Crystal & Symmetry & Case & expt. & Functional & Remark & Result \\
\hline
HfZrSi2 & Amm2 & - & - & DFT (LDA) & - & volume 17 Å³/atom \\
scheelite SrWO4 & I41/a & - & refractive index = 1.9267 (scheelite, single crystal, at 435.8 nm, in the basal plane, minimum deviation prism) & r²SCAN+D3(BJ) & - & mean electronic relative permittivity 3.375; long-wavelength refractive index (mean over directions) 1.837; birefringence (extraordinary less ordinary index) 0.009 \\
potassium tellurate & I4/mmm & - & - & hybrid DFT (HSE06) & - & calculated band gap 3.0 eV \\
NiPdZn$_{2}$ & P4/mmm & - & - & DFT (PBEsol) & - & lowest optical phonon at the zone centre (negative if imaginary) 118.8 cm⁻¹ \\
AlIn$_{3}$P$_{4}$ & Amm2 & - & AlIn3P4 (alloy, P63mc): band gap = 2.05 eV (nanostructure, 300 K, cathodoluminescence) & revPBE0 & - & calculated band gap 2.7 eV \\
Ti6N & P-31m & +1.5% biaxial strain in the (0001) plane & - & DFT (LDA) & - & density of states within about 0.2 eV of the Fermi level 0.957 states/eV per atom \\
LaNbO$_{6}$Sr$_{2}$ & R$\bar{3}$ & cell parameters taken from Ba$_{2}$LaNbO$_{6}$ & - & DFT (PBEsol) & - & lowest optical phonon at the zone centre (negative if imaginary) 79.18 cm⁻¹; mean electronic relative permittivity 4.655; long-wavelength refractive index (mean over directions) 2.158; birefringence (extraordinary less ordinary index) 0.006 \\
CdI2-type silicon disulfide & P$\bar{3}$m1 & biaxial ε$_{∥}$ = -1.5%, (0001) plane & unstrained SiS2 (bulk chain structure of edge-sharing tetrahedra, Ibam): highest zone-centre phonon = 630 cm⁻¹ (Raman) & BEEF-vdW & without LO-TO splitting & top optical phonon 581 cm-1 \\
Au$_{2}$CdGeS$_{3}$Se & Cm & - & - & hybrid DFT (HSE06) & - & energy of formation -0.3 eV/atom \\
MoV & Pm$\bar{3}$m & (1,1) superlattice & - & hybrid DFT (HSE06) & - & density of states within about 0.4 eV of the Fermi level 0.677 states/eV per atom \\
Cd$_{6}$S$_{3}$SeTe$_{2}$ & C2 & +1.2% shear deformation between [100] and [010] & - & DFT (r2SCAN) & - & energy relative to the unstrained cell 0.277 meV/atom; shear stress 0.255 GPa \\
inverse Heusler CoSiTi$_{2}$ & - & - & - & hybrid DFT (HSE06) & doubtful & largest spin moment on one atom 1.738 μB \\
iron monoboride & P$\bar{6}$m2 & - & FeB (Pnma): volume = 8.23 Å³/atom (300 K, diffraction) & DFT (PBEsol) & - & volume 8 Å³/atom \\
La3SnO & Pm-3m & -0.8% biaxial strain in the (001) plane & - & OFR2 & - & volume 25 Å³/atom \\
Hf2TiSe3S3 & P1 & - & - & r²SCAN+D3(BJ) & - & energy of formation -1.6 eV/atom \\
CdLa$_{2}$Zn & Pmm2 & - & - & PET-MAD-S 1.6 (machine-learned potential) & - & volume 28 Å³/atom \\
Na$_{2}$O$_{4}$PTl & I$\bar{4}$2m & - & - & HSEsol & - & lowest optical phonon at the zone centre (negative if imaginary) -37.73 cm⁻¹ \\
CaO$_{6}$PbTi$_{2}$ & P4mm & - & - & DFT (LDA) & - & volume 12 Å³/atom \\
Ga$_{5}$InSb$_{6}$ & P3m1 & - & - & PET-OMAD-S (machine-learned potential) & - & energy of formation -0.1 eV/atom \\
C$_{4}$MoSiTi$_{2}$ & P3m1 & - & - & DFT (LDA) & - & density of states within about 0.2 eV of the Fermi level 0.288 states/eV per atom \\
AsNb$_{2}$P & Pmc2$_{1}$ & - & - & DFT (PBEsol) & - & energy of formation -0.8 eV/atom \\
Bi$_{3}$In$_{4}$N & P$\bar{4}$3m & - & - & hybrid DFT (HSE06) & doubtful: it includes the strain energy of another functional's geometry & energy of mixing from InN and InBi in the F-43m structure 241.9 meV/atom \\
AlNiRuTa & P4mm & - & - & DFT (PBEsol) & - & elastic constant C13 195.9 GPa; elastic constant C33 255.1 GPa; elastic constant C44 92.66 GPa; Poisson's ratio (Hill average) 0.355; longitudinal speed of sound in a polycrystal 5.212 km/s; transverse speed of sound in a polycrystal 2.468 km/s \\
Pd5CdP & P4/mmm & on the lattice of Pd5GaP & - & DFT (LDA) & - & density of states within about 0.2 eV of the Fermi level 0.361 states/eV per atom \\
AgCo$_{2}$NbNi$_{2}$ & Imm2 & - & - & BEEF-vdW & - & volume 13 Å³/atom \\
AsI$_{6}$K$_{2}$Tl & R3 & - & - & DFT (r2SCAN) & - & hole mass (harmonic mean over directions) 0.253 m_e \\
LiHfPtIn & F-43m & - & - & MACE-MPA-0 (machine-learned potential) & - & shear modulus (Hill average) 65.48 GPa; Young's modulus (Hill average) 170.1 GPa; elastic constant C11 189.4 GPa; elastic constant C12 116.4 GPa; elastic constant C44 96.75 GPa; Poisson's ratio (Hill average) 0.299 \\
RhZr & Cmcm & - & RhZr (Pm-3m): volume = 17.24 Å³/atom (diffraction) & vdW-DF2 & - & volume 20 Å³/atom \\
CrGaMn$_{2}$ & Fm$\bar{3}$m & - & - & DFT (PBEsol) & doubtful & bulk modulus 224 GPa \\
ZrNbB4 & Pmma & 2 + 2 superlattice & - & DFT (r2SCAN) & - & volume 10 Å³/atom \\
Al$_{4}$AsPSb$_{2}$ & R3m & +2.4% shear deformation between [1$\bar{1}$00] and [11$\bar{2}$0] & - & r²SCAN+rVV10 & - & energy relative to the unstrained cell 1.879 meV/atom; shear stress 0.995 GPa \\
MgZn2Se3 & I-4m2 & -2% biaxial strain in the (001) plane & - & RS-DDH & - & calculated band gap 2.9 eV \\